r²SCAN run on α-MnMoO4, Ga atom occupying a Mn lattice site (GaMn) (site 2 of 2), 1 in every 4 substituted (remark: not the ground state) finished: unit-cell parameter a = 10.28 Å, b-axis lattice constant = 9.399 Å, lattice constant c = 7.111 Å, mean distance between the dopant and its 6 nearest neighbours = 2.014 Å, relative change in volume per atom = -3.490 %
r²SCAN run on Rb2AgVSe4 in Fddd finished: unit-cell parameter a = 6.010 Å, b-axis lattice constant = 13.90 Å, lattice constant c = 24.11 Å [experimental value: a = 5.995, b = 13.7, c = 23.927 Å (on the paper's own axes)]